ordered In₀.₅Ga₀.₅Se (space group P6̄m2, hexagonal), -1.6% biaxial strain in the (0001) plane by PET-OMAD-S+D3(BJ) (machine-learned potential) -> energy difference ΔE with respect to the unstrained lattice 4.049 meV atom⁻¹, ⟨σ∥⟩ (tension positive) -1.666 GPa
CdZn11 (space group Pmm2) by SevenNet-0 (machine-learned potential) -> GH 5.84 GPa, E_Hill 17.02 GPa
Ga6InAlN8 (space group P-42m), +1% biaxial strain in the (001) plane by PET-OMAD-S (machine-learned potential) -> energy difference ΔE with respect to the unstrained lattice 1.644 meV atom⁻¹, ⟨σ∥⟩ (tension positive) 2.181 GPa
Al1 B1 N2 (space group Cm, monoclinic), at 4 GPa by rev-vdW-DF2 -> maximum first-shell B–neighbour separation r_max 1.529 angstrom, volumetric strain -4.609 %
ordered W₀.₅Mo₀.₅N (space group P3m1, trigonal) by AM05 -> V/N 12 Å³ per atom
face-centered tetragonal indium metal by r²SCAN -> V/N 26 Å³ per atom [observed: volume 26.14 Å³/atom (diffraction)]
Ag1 B2 Li1 Si2 (space group P3̄m1, trigonal), at 3 GPa by LDA -> theoretical band gap Eg 0.0 eV
Hf3TiO8 (space group P-43m) by GGA-PBE -> Voigt-Reuss-Hill Poisson ratio ν_VRH 0.392, polycrystalline P-wave velocity 5.694 km/s, isotropic aggregate VS 2.396 km/s, Debye temperature (elastic) 364.3 K